Simulation summary

AM05 run on WTaRuNi (space group Pmmm) finished: formation energy from the elements = -0.1 eV per atom
DFT (PBEsol) run on NiB (space group I4₁/amd) finished: formation energy from the elements = -0.3 eV per atom [experimental value: NiB (Cmcm): formation enthalpy = -0.2384 eV/atom (quoted from thermochemical reference data)]
optPBE-vdW run on Pt₂CuGa (space group Cmmm) finished: formation energy from the elements = -0.4 eV per atom
hybrid DFT (HSE06) run on Pb3MgSnTe5 (space group R3m) finished: formation energy from the elements = -0.5 eV per atom
DFT (PBEsol) run on Rh2CuAl (space group P4/mmm) finished: formation energy from the elements = -0.5 eV per atom
optB88-vdW run on CrSn2 (space group I4/mmm) finished: formation energy from the elements = 0.4 eV per atom
mBEEF run on Ba₂GaVO₆ (space group Fm3̄m) finished: formation energy from the elements = -2.7 eV per atom
DFT (PBEsol) run on In5GaTe4 (space group C2/m) finished: formation energy from the elements = -0.2 eV per atom
DFT (PBEsol) run on Pt₄AlGa₃Ge₄ (space group P4̄3m) finished: formation energy from the elements = -0.5 eV per atom
WC run on RuCoNiAl3 (space group P4mm) (remark: doubtful: it includes the strain energy of another functional's geometry) finished: formation energy from the elements = -0.6 eV per atom
BEEF-vdW run on K₂Bi₂O₂SSe (space group P4mm) finished: formation energy from the elements = -0.8 eV per atom
hybrid DFT (HSE06) run on Cu₂Zn₄AlSi (space group P6̄m2) (remark: doubtful: it includes the strain energy of another functional's geometry) finished: formation energy from the elements = 0.1 eV per atom
r2SCAN+D3(BJ) run on AgCd2InS4 (space group I-42m) finished: formation energy from the elements = -0.7 eV per atom
PBEsol+SOC run on Ca₃Al₄Cd₂ (space group P6̄2m) (remark: doubtful: it includes the strain energy of another functional's geometry) finished: formation energy from the elements = -0.3 eV per atom
DFT (r2SCAN) run on TaTiSi2C4 (space group P3m1) finished: formation energy from the elements = -0.2 eV per atom
SCAN run on BaRhInSn (space group R3m) (remark: doubtful: it includes the strain energy of another functional's geometry) finished: formation energy from the elements = -0.6 eV per atom